- stannite Cu2CdGeSe4 (space group I-42m): r2SCAN meta-GGA mean atomic volume 23.1 A^3/atom
- Ca7PbCu16S16 (space group P-3m1): r2SCANh mean atomic volume 17.4 A^3/atom
- Sr2MgP2 (space group No. 36): r2SCAN meta-GGA mean atomic volume 26.9 A^3/atom
- AgZn2InS4 (space group No. 121): r2SCAN meta-GGA mean atomic volume 21.9 A^3/atom
- 2H-ZnS: r2SCAN meta-GGA mean atomic volume 19.6 A^3/atom [measured: volume = 19.81 Å³/atom (diffraction)]
- Sr2ZnTeO6 (space group No. 12): r2SCAN+rVV10 mean atomic volume 12.4 A^3/atom
- Mg2In2Te5 (space group No. 164): r2SCANh mean atomic volume 33.1 A^3/atom
- ScIn7Al24P32 (space group No. 215): r2SCANh mean atomic volume 21.6 A^3/atom
- BaAu2Bi4 (space group No. 136): r2SCAN+rVV10 mean atomic volume 29.4 A^3/atom
- Ag8Ga7RhO16 (space group No. 166): HSE06 hybrid DFT mean atomic volume 12.1 A^3/atom
- Gd3Pd2 (space group No. 55): r2SCAN meta-GGA mean atomic volume 24.5 A^3/atom
- Cr2SiO8 (space group No. 147): r2SCAN+rVV10 mean atomic volume 12.4 A^3/atom
- c-In2O3: HSE06 hybrid DFT mean atomic volume 13.0 A^3/atom [measured: volume = 12.94 Å³/atom (diffraction)]
- KLuO2 (space group No. 166): r2SCAN+rVV10 mean atomic volume 15.0 A^3/atom
- Na2Ti12O25 (space group No. 1): r2SCAN+U mean atomic volume 12.4 A^3/atom
- Ag32F (space group Pm-3m), no spin: r2SCAN meta-GGA mean atomic volume 17.3 A^3/atom
- Ag2CdSiTe4 (space group No. 82): r2SCAN meta-GGA mean atomic volume 31.6 A^3/atom
- Ge4Te3S (space group R3m): r2SCAN+rVV10 mean atomic volume 26.0 A^3/atom
- MgHf2Ni9 (space group No. 166): r2SCAN meta-GGA mean atomic volume 12.3 A^3/atom
- Li5Hg6Ga (space group No. 65): r2SCAN meta-GGA mean atomic volume 18.4 A^3/atom
- TaS5 (space group No. 63): r2SCAN+rVV10 mean atomic volume 21.1 A^3/atom
- Li2PdPt (space group R3m): r2SCAN meta-GGA mean atomic volume 13.6 A^3/atom
- NaAg7Al8O16 (space group No. 1): r2SCANh mean atomic volume 12.6 A^3/atom
- BaAgIn2Sn (space group I4mm): r2SCAN meta-GGA mean atomic volume 28.5 A^3/atom